| formula | symmetry | case | experiment | method | remark | result |
|---|---|---|---|---|---|---|
| monoclinic In<sub>2</sub>Cd<sub>3</sub>GeO<sub>8</sub> | Cm | neutral Cd<sub>In</sub> defect (6-fold site), simulation box of 28 atoms | - | HSE06 | - | calculated widest gap near the Fermi level 1.182 eV; calculated gap between filled and empty levels 0.162 eV; net spin moment of the cell 1 μB; largest spin moment on one atom 0.378 μB |
| tetragonal TiSn<sub>2</sub>O<sub>4</sub> | P4<sub>2</sub>/mbc | Ir<sub>Sn</sub> defect, site fraction 1/8 | undoped TiSn2O4 (P42/mbc): band gap 1.5 eV (powder, surface photovoltage spectroscopy) | r2SCAN | - | calculated widest gap near the Fermi level 0.976 eV; calculated gap between filled and empty levels 0.976 eV |
| matlockite-type BaFBr | - | - | band gap 8.3 eV (excitation spectrum threshold) | LDA | - | calculated widest gap near the Fermi level 5.149 eV; calculated gap between filled and empty levels 5.149 eV |
| hexagonal ordered WSe<sub>1.5</sub>Te<sub>0.5</sub> | P-6m2 | I<sub>Se</sub> defect (site 3 of 3), site fraction 1/18 | - | MS0 | - | calculated widest gap near the Fermi level 0.291 eV; calculated gap between filled and empty levels 0.000 eV |
| In2Te3 | P1 | Zn substituting for In (4-fold site), 1 in 14 | undoped In2Te3 (α, F-43m): band gap 1.1 eV (298 K) | LDA | doubtful: the cells may differ in a second way, such as a distortion that only some of them made, so their differences needn't come from the stated change | calculated widest gap near the Fermi level 0.260 eV; calculated gap between filled and empty levels 0.000 eV |
| In2Al2PAs3 | P-4m2 | - | - | r2SCAN | - | calculated widest gap near the Fermi level 1.373 eV; calculated gap between filled and empty levels 1.373 eV |
| trigonal PtCoF<sub>6</sub> | P-31c | Cr<sub>Co</sub> defect, 25% Cr doping | - | TASK | - | calculated widest gap near the Fermi level 0.997 eV; calculated gap between filled and empty levels 0.000 eV |
| VOF2 | Cc | Fe substituting for V, 1 in 8 | - | r2SCAN | doubtful | calculated widest gap near the Fermi level 0.848 eV |